Calculated properties

1. rock-salt indium nitride, (001) face, 14.1 Å slab: GGA-PBE mean nearest-neighbour distance 2.334 Å, extent of the slab's atomic coordinates along the surface normal 11.72 Å, shortest nearest-neighbor distance 2.326 Å
2. InGaPAs [R3m], (11-20) surface, 8.3 Å film: SCAN electron affinity χ 3.93 eV
3. rock-salt hafnium nitride [Fm-3m, no. 225], B incorporated on the N sublattice (B_N), 1 out of 16: GGA-PBE (remark: doubtful) ΔE_sub 1.39 eV
4. thorium diantimonide [P4/nmm, no. 129], (100) face, 8.7 Å slab: r²SCAN mean nearest-neighbour distance 3.106 Å, extent of the slab's atomic coordinates along the surface normal 7.584 Å, shortest nearest-neighbor distance 3.058 Å
5. Bi4Sb4S6Te3Se3 [Pm]: GLLB-SC me* 0.23 m_e
6. barium chloride [P-62m, no. 189]: GGA-PBEsol mean electronic dielectric constant ε∞ 3.408, orientationally averaged refractive index in the long-wavelength limit 1.846, optical anisotropy Δn (ne − no) -0.025 [measured: BaCl2 (monoclinic): refractive index 1.736 (at 589 nm)]
7. Al3Ga4PAs6 [R3m, no. 160]: PET-OMat-S+D3(BJ) (machine-learned potential) single-crystal elastic constant C44 35.46 GPa, Voigt-Reuss-Hill Poisson ratio ν_VRH 0.260, Vickers hardness (empirical model) 6.120 GPa
8. WC-type niobium nitride [P-6m2, no. 187], (11-20) face, 7.4 Å slab: GGA-PBE near-Fermi-level density of states (DOS, window half-width ≈ 0.2 eV) 0.567 states/eV per atom
9. ordered In0.8Al0.2P0.2As0.8 [R3m, no. 160]: GGA-PBE (remark: without LO-TO splitting) highest optical phonon frequency at Γ 343 1/cm
10. ordered Hf0.5Zr0.5Si0.5Ge0.5O4 [I-4, no. 82]: PW91 (remark: doubtful: it includes the strain energy of another functional's geometry) mixing enthalpy with respect to I-4 HfZrGe2O8 and I-4 HfZrSi2O8 6.396 meV/atom
11. MoSSe [P-6m2, no. 187], Sb incorporated on the Se sublattice (Sb_Se), +2% (0001) epitaxial strain, dopant fraction 1/8: rev-vdW-DF2 (remark: doubtful: the moment doesn't fit the electron count, so bands are partly filled on this k-mesh) total spin moment per cell 0.688 Bohr magnetons, highest spin magnetic moment among all atomic sites 0.094 Bohr magnetons
12. Hf2CN [R-3m, no. 166], neutral C-on-N antisite (C_N), calculated in a cell of 28 atoms: LDA near-Fermi-level density of states (DOS, window half-width ≈ 0.4 eV) 0.225 states/eV per atom
13. beta-cristobalite SiO2 [I-42d], neutral Si vacancy, 24-atom cell: r²SCAN total spin moment per cell 4 Bohr magnetons
14. 2H-germanium carbide, neutral interstitial H (H_i), calculated in a cell of 48 atoms: GGA-PBE largest displacement of a host atom 0.449 Å
15. rock-salt potassium chloride, (001) face, 15.6 Å slab: AM05 ionization potential (IP) 6.16 eV [measured: KCl (Fm-3m): ionisation energy 8.6 eV (slow-electron absorption)]
16. Al2YN3 [Cmc2_1, no. 36], Zn incorporated on the Al sublattice (Zn_Al), 25% Zn doping: GGA-PBE total spin moment per cell 0.958 Bohr magnetons, highest spin magnetic moment among all atomic sites 0.094 Bohr magnetons